Computed values

Task: estimate the r2SCAN result for tetragonal K2NiO2 (space group I4/mmm, tetragonal).
Answer: largest atomic moment 1.29 μB, magnetisation 0.00 T and lead of parallel spins over the best other order -8 meV per magnetic atom

Task: estimate the r2SCAN+rVV10 result for Sr2GeTcO6 (space group Cmmm).
Answer: largest atomic moment 1.43 μB, magnetisation 0.00 T and lead of parallel spins over the best other order -627 meV per magnetic atom

Q: What does r2SCAN+rVV10 give for hexagonal K3NaW2Tc2O12 (space group P63/mmc, hexagonal)?
A: The largest atomic moment is 1.26 μB, the magnetisation is 0.00 T and the lead of parallel spins over the best other order is -189 meV per magnetic atom.

Q: What does r2SCAN give for Li3Co2(PO4)(P2O7) (space group P1)?
A: The largest atomic moment is 2.61 μB, the magnetisation is 0.00 T and the lead of parallel spins over the best other order is -2 meV per magnetic atom.

Task: estimate the r2SCAN+rVV10 result for orthorhombic Ta3NbTe2 (space group Pmma, orthorhombic) (remark: the magnetic order is undecided).
Answer: largest atomic moment 0.15 μB, magnetisation 0.03 T, size of the spin polarisation at Fermi level 33 % and lead of parallel spins over the best other order 1 meV per magnetic atom

Task: estimate the r2SCAN+rVV10 result for tetragonal KMnAs (space group P4/nmm, tetragonal).
Answer: largest atomic moment 4.06 μB, magnetisation 0.00 T and lead of parallel spins over the best other order -386 meV per magnetic atom
In experiments on it, the ordered moment is 4.03 μB (for Mn, at 14 K, by neutron diffraction).

Task: estimate the r2SCAN+U result for tetragonal CsLaCe2Br10 (space group I4/mmm, tetragonal) (remark: the magnetic order is undecided).
Answer: largest atomic moment 1.00 μB, magnetisation 0.05 T and lead of parallel spins over the best other order 0.0 meV per magnetic atom

Q: What does r2SCAN+rVV10 give for trigonal palladium dichloride (PdCl2) (space group P-3m1, trigonal)?
A: The largest atomic moment is 1.23 μB, the magnetisation is 0.00 T and the lead of parallel spins over the best other order is -13 meV per magnetic atom.

Q: What does r2SCAN give for Eu2HClF2 (space group Pmn21)?
A: The largest atomic moment is 6.75 μB, the magnetisation is 1.58 T and the lead of parallel spins over the best other order is 1 meV per magnetic atom.

Task: estimate the r2SCAN result for hexagonal CePt2B (space group P6222, hexagonal).
Answer: largest atomic moment 0.92 μB, magnetisation 0.17 T, size of the spin polarisation at Fermi level 27 % and lead of parallel spins over the best other order 3 meV per magnetic atom

Task: estimate the r2SCAN result for cubic BaLaCrTcO6 (space group F-43m, cubic).
Answer: largest atomic moment 2.25 μB, magnetisation 0.00 T and lead of parallel spins over the best other order -258 meV per magnetic atom

Task: estimate the r2SCAN result for monoclinic CoCr5S8 (space group P2/m, monoclinic).
Answer: largest atomic moment 2.69 μB, magnetisation 0.00 T and lead of parallel spins over the best other order -16 meV per magnetic atom

Task: estimate the r2SCAN+U result for Ca2Ni2O5 (space group Pbam).
Answer: largest atomic moment 1.11 μB, magnetisation 0.23 T, size of the spin polarisation at Fermi level 96 % and lead of parallel spins over the best other order 15 meV per magnetic atom

Task: estimate the r2SCAN result for rhombohedral Ba2FeRuO6 (space group R-3m, rhombohedral).
Answer: largest atomic moment 3.82 μB and magnetisation 0.00 T

Q: What does r2SCAN give for orthorhombic EuGa2Te4 (space group Cccm, orthorhombic)?
A: The largest atomic moment is 6.92 μB, the magnetisation is 0.35 T and the lead of parallel spins over the best other order is 0.0 meV per magnetic atom.

Task: estimate the r2SCAN result for orthorhombic HfFeSb (space group Pnma, orthorhombic).
Answer: largest atomic moment 2.05 μB, magnetisation 0.00 T, size of the spin polarisation at Fermi level 0.0 % and lead of parallel spins over the best other order -81 meV per magnetic atom

Task: estimate the r2SCAN+U result for CsCoBr3 (space group P63/mmc).
Answer: largest atomic moment 2.67 μB, magnetisation 0.00 T and lead of parallel spins over the best other order -2 meV per magnetic atom

Task: estimate the r2SCAN+rVV10 result for FeRh2O5H (space group P-3m1).
Answer: largest atomic moment 3.49 μB, magnetisation 0.00 T and lead of parallel spins over the best other order -363 meV per magnetic atom

Q: What does r2SCAN give for orthorhombic GdMg5Pt2 (space group Immm, orthorhombic)?
A: The largest atomic moment is 7.11 μB, the magnetisation is 0.00 T, the size of the spin polarisation at Fermi level is 0.0 % and the lead of parallel spins over the best other order is -9 meV per magnetic atom.

Q: What does r2SCAN+rVV10 give for monoclinic U2PN (space group C2/m, monoclinic)?
A: The largest atomic moment is 1.75 μB, the magnetisation is 0.00 T, the size of the spin polarisation at Fermi level is 0.0 % and the lead of parallel spins over the best other order is -30.1 meV per magnetic atom.

Q: What does r2SCAN+rVV10 give for monoclinic diamminenickel(II) iodide (Ni(NH3)2I2) (space group C2, monoclinic)?
A: The largest atomic moment is 1.49 μB, the magnetisation is 0.00 T and the lead of parallel spins over the best other order is -2 meV per magnetic atom.

Task: estimate the r2SCAN+U result for natisite-type lithium vanadyl silicate.
Answer: largest atomic moment 0.71 μB, magnetisation 0.00 T and lead of parallel spins over the best other order -1 meV per magnetic atom
When Li2VSiO5 (P4/nmm) is measured, the ordered moment is 0.55 μB (powder, for V, 1.5 K, polarised neutron diffraction).

Q: What does r2SCAN+U+rVV10 give for CrCl2·2H2O (space group C2/m)?
A: The largest atomic moment is 3.11 μB, the magnetisation is 0.00 T and the lead of parallel spins over the best other order is -8 meV per magnetic atom.

Q: What does r2SCANh give for orthorhombic NaV2O4 (space group Pnma, orthorhombic)?
A: The largest atomic moment is 1.20 μB, the magnetisation is 0.50 T and the lead of parallel spins over the best other order is 13 meV per magnetic atom.